Calculated properties

r2SCAN predicts that a Bi(Hf) center in tetragonal ZrHfSi2O8 (space group I-4m2, #119) (site fraction 1/4) has a calculated maximum bandgap in the neighbourhood of the Fermi energy of 3.989 eV and a calculated energy gap between occupied and unoccupied states of 0.303 eV.
PBEsol gives zinc-blende magnesium selenide(110) surface (6.3 Å thick) a mean nearest-neighbour distance of 2.518 Å, a z_max − z_min of the slab's atomic positions of 4.452 Å and a minimum nearest-neighbour distance of 2.497 Å.
r2SCAN predicts that monoclinic iridium ditelluride(010) surface (space group C2/m, #12) (4.0 Å thick) has a vacuum work function of 4.48 eV. In experiments on IrTe2 (P-3m1), the work function is 5.3 eV (single crystal, (001) face, 298 K, photoemission secondary-electron edge).
r2SCAN predicts that an ultrathin sheet of GaAl2In3S3Se3 (remark: doubtful) has a CBM depth below vacuum of 3.47 eV.
PET-OMAD-S (machine-learned potential) gives α-Ti3Au(111) surface (space group Pm-3m, #221) (11.6 Å thick) a surface energy of 1.88 J/m2.
r²SCAN0 predicts that a V(S)^0 center (next to 1 Sn and 2 Zr) in monoclinic Zr2TiSnS8 (zirconium titanium tin sulfide) (space group C2/m, #12) (supercell size: 24 atoms) has a calculated maximum bandgap in the neighbourhood of the Fermi energy of 1.985 eV and a calculated energy gap between occupied and unoccupied states of 1.985 eV.
PET-OMat-S (machine-learned potential) gives the (010) surface of CrTaO4 (space group Cmmm) (13.1 Å film) a surface energy of 0.58 J/m2.
PBEsol predicts that monoclinic Hg2Cd2SSe3 (space group Pm, #6) has a cell volume per atom of 27.7 Å³ per atom.
PBE0@PBE gives a slab cut parallel to the (110) plane of indium monoarsenide (~11 Å thick, outermost As replaced by Sb) a CBM depth below vacuum of 3.58 eV.
PBE predicts that monoclinic TiRu2IrO8 (titanium ruthenium iridium oxide) (space group P2/m, #10) has a mean nearest-neighbour (NN) distance of ruthenium for a coordination number of 6 of 1.984 Å.
PBEsol+D3 predicts that a Se(In)^0 center (site 2 of 2) in ε-indium(II) selenide ((0001)-oriented, in-plane biaxial strain of +2%, supercell size 32 atoms) (remark: doubtful: the moment doesn't fit the electron count, so bands are partly filled on this k-mesh) has a calculated energy gap between occupied and unoccupied states of 0.000 eV.
PBE+D3(BJ) gives a V(N)^0 center (site 2 of 5) in trigonal Al6N5P (space group P3m1, #156) (supercell size: 36 atoms, reference: pure elements) (remark: doubtful: it includes the strain energy of another functional's geometry) an E_f of 5.98 eV.